Simulation summary

[r2SCAN meta-GGA] CaSe2 (P4/nmm): magnetic moment per atom = 0.0 Bohr magnetons per atom
[r2SCAN meta-GGA] NdGeF (Cmcm): bulk modulus = 95 GPa
[r2SCAN meta-GGA] MgHgIn (P-62m): heat of formation = -0.1 eV atom⁻¹
[r2SCAN+U] VB2O4 (C2/c) (remark: without scattering by spins): a-axis lattice thermal conductivity κ_lat at 300 K (r2SCAN+U, phonon BTE) = 37.55 W/(m·K), r2SCAN+U phonon thermal conductivity in the b direction at 300 K from the Boltzmann transport equation = 39.77 W/(m·K), κph ∥ c (300 K, BTE, r2SCAN with Hubbard U) = 51.01 W/(m·K), largest eigenvalue of κ_lat (r2SCAN+U, phonon BTE, T = 300 K) = 51.10 W/(m·K), average lattice thermal conductivity of the isotopically pure crystal at 300 K (BTE, r2SCAN+U) = 42.46 W/(m·K)
[r2SCAN+rVV10] TlCu2Te2 (I4/mmm), (105) face: work function Φ = 4.5 eV
[HSE06 hybrid DFT] β-GaSe: calculated band-gap energy = 1.9 eV [experiment: band gap = 2.0 eV]
[HSEsol] sulvanite-type Cu3NbS4: calculated smallest direct band-gap energy Eg,dir = 3.16 eV, calculated density = 4.18 g/cm³, decomposition energy ΔEd (compound minus competing phases) = -57 meV/atom
[r2SCAN+rVV10] AgIn3Sb2Se2 (P-4m2), (001) face: surface energy = 0.3 J m⁻²